First-principles data

| Crystal | Symmetry | System | Theory | Remark | Result | measured |
|---|---|---|---|---|---|---|
| Li4CSe6O | P31m | - | GGA-PBE | - | D_calc 3.924 g cm⁻³; mean nearest-neighbor separation 2.194 Å; a-axis lattice constant 5.962 Å; c 7.280 Å; average Se-site bond length (first coordination sphere) 1.947 Å | - |
| NiRuSi4 | R-3m | external pressure of 2.5 GPa | LAK | - | DOS within ~0.2 eV of EF 0.305 states/eV per atom | - |
| FeMoP2 | P-3m1 | - | LDA | - | formation enthalpy -0.70 eV/atom | - |
| Ag2AlCu2 | Immm | - | EAM (force field) | - | volume per atom 15.2 Å³ per atom | - |
| ilmenite-type MnO3Sn | - | external pressure of 7.5 GPa | revPBE | - | volume per atom 12.2 Å³ per atom | MnO3Sn (R-3) at ambient pressure: volume = 12.02 Å³/atom (diffraction) |
| Ge2SSe | - | sheet, +4.8% biaxial strain in its plane | PET-MAD-S 1.6 (machine-learned potential) | doubtful: it relaxed to a cell whose proportions differ from the given one's by over 8%; without LO-TO splitting | highest Γ-point phonon frequency 328 1/cm | - |
| Ga3Al3N5Sb | Cm | - | PBE+D4 | - | formation enthalpy -0.57 eV/atom | - |
| AsBi2ClLu2 | P3m1 | external pressure of 1 GPa | PBE+D3(BJ) | - | volume per atom 26.8 Å³ per atom | - |
| Pd2Ni6Ge7Si | Pm | - | AM05 | - | DOS within ~0.4 eV of EF 0.314 states/eV per atom | - |
| HfNb2CN2 | C2/c | - | GGA-PBEsol | - | volume per atom 11.0 Å³ per atom | - |
| ordered NbS1.5Se0.5 | - | two-dimensional crystal | LDA | doubtful | vacuum work function 6.06 eV | - |
| ZrWSi | P-62m | - | GGA-PBEsol | - | volume per atom 16.4 Å³ per atom | - |
| HgNa2O2 | I4/mmm | (001) plane strained biaxially by +0.8% | LDA | doubtful | directional harmonic mean hole mass ⟨1/mh*⟩⁻¹ 1.709 m_e | - |
| B2NP | R3m | (0001) plane strained biaxially by +2% | PET-MAD-S 1.6 (machine-learned potential) | - | volume per atom 9.1 Å³ per atom | - |
| Cd2ZnTe3 | Imm2 | -3% biaxial strain in the (010) plane | r²SCAN | - | theoretical Eg 1.25 eV | - |
| InO6ScZn3 | R3m | +3% [11-20] uniaxial strain | GGA-PBEsol | - | volume per atom 12.6 Å³ per atom | - |